When Mo3S4Se2 (Cm) is calculated with PBE+D3(BJ), the average spacing between neighboring layers is 6.115 Å.
We ran GGA-PBEsol on the (11-20) surface of theta-TaN (P-6m2) (10.2 Å film) and found that its E_surf is 3.47 J m⁻².
When a neutral Mo-on-Al antisite (next to 10 Al and 2 Mo) in MoAl5 (R-3c) (48-atom cell, Al-rich) is calculated with GGA-PBE, the defect formation enthalpy ΔH_f is 2.18 eV.
When a neutral Si-site vacancy (site 2 of 6) in Si6Ge5Sn (P3m1, no. 156) (supercell of 36 atoms) is calculated with GGA-PBE (remark: doubtful), the M_tot per cell is 0.221 Bohr magnetons and the maximum spin magnetic moment on a single atom is 0.020 Bohr magnetons.
Experiment gives the (001) surface of MgO (Fm-3m) a surface energy of 1.2 J/m² ((001) face, extrapolated to 0 K, cleavage or contact angle). When the (001) surface of MgO (Fm-3m) (17.0 Å film) is calculated with PBE+D4 (remark: doubtful: it includes the strain energy of another functional's geometry), the E_surf is 1.14 J m⁻².
We ran GGA-PBEsol on a SnWO4(100) slab (Cmmm, no. 65) (10.2 Å thick film) and found that its DOS within ~0.2 eV of E_F is 0.404 states/eV per atom.
When Hf substituting for Sc in ScAgP2S6 (P-31c) (1 in 4) is calculated with GGA-PBEsol (remark: doubtful), the M_tot per cell is 0.105 Bohr magnetons and the maximum spin magnetic moment on a single atom is 0.057 Bohr magnetons.
We ran GGA-PBEsol on LuY3Mg2 (C2, no. 5) and found that its DOS within ~0.4 eV of E_F is 1.272 states/eV per atom and its mixing enthalpy with respect to R32 MgY2 and R32 MgLu2 is -2.753 meV per atom.
We ran GGA-PBEsol on an ultrathin sheet of Sn3ZrSe8 and found that its electron affinity χ is 5.77 eV.
We ran GGA-PBEsol on the (10-10) surface of 2H-SiC (P63mc) (16.0 Å film, hydrogen-capped) and found that its electron affinity χ is 2.56 eV.
We ran PBEsol+D3(BJ) on an InLiSe2(010) slab (Pna21, no. 33) (12.6 Å thick film) and found that its ionization potential (IP) is 6.03 eV.
We ran GGA-PBE on the (110) surface of zinc-blende SnC (F-43m) (7.2 Å film, hydrogen-capped) and found that its surface energy referenced to the bulk and molecular H2 is -0.240 J m⁻².
When HfSiC2 (P63mc, no. 186) is calculated with GGA-PBEsol, the cell length a is 3.345 Å and the c is 10.72 Å.
We ran GGA-PBE on Mo2TaNbO8 (Cmm2) and found that its formation energy is -2.24 eV per atom.
We ran DFT-LDA on a neutral Mg-site vacancy in Zn3MgO4 (P3m1, no. 156) (supercell of 32 atoms) (remark: doubtful: the moment doesn't fit the electron count, so bands are partly filled on this k-mesh) and found that its M_tot per cell is 1.494 Bohr magnetons and its maximum spin magnetic moment on a single atom is 0.269 Bohr magnetons.
When NbW3Se3S5 (Pm) is calculated with r2SCAN+D3(BJ), the atomic volume is 19.5 Å^3/atom.
When a neutral Ta-site vacancy in Ru3Ta (Pm-3m, no. 221) (supercell of 32 atoms, under tantalum-rich conditions) is calculated with PET-MAD-S 1.6 (machine-learned potential), the defect formation enthalpy ΔH_f is 4.49 eV.
We ran GGA-PBEsol on VNbTiWO8 (Pm, no. 6) and found that its magnetic moment per atom is 0.17 μ_B/atom.
When an ultrathin sheet of ReMoS4 (Pm, no. 6) (2L) is calculated with rev-vdW-DF2, the energy of cleavage is 0.47 J m⁻².
When Ga2PSb (P3m1, no. 156) is calculated with GGA-PBEsol, the atomic volume is 24.1 Å^3/atom.
We ran GGA-PBE on a SnGeO4(010) slab (Cmmm, no. 65) (10.0 Å thick film) and found that its E_surf is 1.00 J m⁻².
We ran GGA-PBEsol on a neutral Si-site vacancy (site 2 of 2) in GeSi3O8 (C2, no. 5) (relative to the pure elements, supercell of 24 atoms) (remark: doubtful: it includes the strain energy of another functional's geometry) and found that its defect formation enthalpy ΔH_f is 15.58 eV.
We ran GGA-PBEsol on a ZnCoTe2(10-10) slab (P-3m1, no. 164) (7.3 Å thick film) and found that its E_surf is 0.37 J m⁻².
We ran PET-OMat-S (machine-learned potential) on Al6Ga3InSc2P12 (P1, no. 1) and found that its formation energy is -0.56 eV per atom.
We ran GGA-PBEsol on TaLaO4 (C2/m, no. 12) and found that its avg. distance from La to its 6 NNs is 2.405 Å.
In experiments on CdTe (F-43m), a = 6.482 Å (zinc blende) and the density is 5.849 g/cm³. We ran r²SCAN on zinc blende CdTe (F-43m, no. 216) and found that its cell length a is 6.558 Å, its crystal density is 5.654 g/cm^3, its mean NN distance is 2.840 Å and its avg. distance from Te to its 4 NNs is 2.840 Å.
When a VTiGeSi3(100) slab (C2, no. 5) (4.1 Å thick film) is calculated with GGA-PBEsol, the DOS within ~0.2 eV of E_F is 0.528 states/eV per atom.
When a BaSeS3(100) slab (P21/m, no. 11) (16.3 Å thick film) is calculated with PET-OMat-S (machine-learned potential), the E_surf is 0.22 J m⁻².
We ran r²SCAN on a Ga5P4As(11-20) slab (R3m, no. 160) (5.9 Å thick film) (remark: doubtful: it includes the strain energy of another functional's geometry) and found that its E_surf is 0.91 J m⁻².
When Au substituting for Zn in C15 HfZn2 (Fd-3m) (1 in 16) is calculated with r²SCAN, the ΔE_sub is -0.30 eV.
Experiment gives bulk CdSnO3 (ilmenite, R-3) a band gap of 3.07 eV. We ran PBE0@PBE on the (11-20) surface of ilmenite CdSnO3 (R-3) (8.2 Å film) and found that its theoretical band gap is 3.30 eV.
We ran AM05 on Mo2Nb (P-3m1, no. 164) and found that its atomic volume is 16.4 Å^3/atom.